## KCu3S2 in R-3m
HSE results
calculated band gap: 1.17 eV
lab value: KCu3S2 (C2/m): band gap 1.46 eV (powder, UV-vis absorption)

## Nb5Ni in Cmmm, ε_[001] = +2%, uniaxial
r²SCAN results
calculated band gap: 0.00 eV

## B20 CrGe in P213, +1.5% uniaxial strain along [111], other dimensions held
HSE results
calculated band gap: 0.00 eV

## MgZn6S7 in R3m
WC results
calculated band gap: 2.01 eV

## In4Ga2P5As in P3m1
PBEsol0 results
calculated band gap: 1.53 eV

## Ti6PdSn in P-3
HSEsol results
calculated band gap: 0.00 eV

## GeIn4STe6 in P-3m1, -3% biaxial strain in the (0001) plane, other dimensions held
r²SCAN+rVV10 results
calculated band gap: 0.00 eV

## SrGa2As2 in P63/mmc
GW (G0W0@HSE06) results
calculated band gap: 0.64 eV

## IrSnSe4 in P2/m, using the IrSnS4 cell parameters
rVV10 results
calculated band gap: 0.00 eV

## Mg4ZrAg5 in P4/mmm, under biaxial strain of +0.5% in the (110) plane
r²SCAN results
calculated band gap: 0.00 eV

## MgInMnCl6 in P312
HSE results
calculated band gap: 0.00 eV

## YPd2Zn in Pmma, using the YNi2Zn cell parameters
DFT-LDA results
calculated band gap: 0.00 eV

## Bi5SiS5 in C2/m
TM results
calculated band gap: 0.00 eV

## RbBrF6 in R-3m
RS-DDH results
calculated band gap: 7.02 eV

## CaCoSb2 in P4/nmm, at a pressure of 6 GPa
BEEF-vdW results
calculated band gap: 0.00 eV

## Ge2HfSiO8 in Pmmm, using the Ge2TiSiO8 cell parameters
TPSS results
calculated band gap: 2.08 eV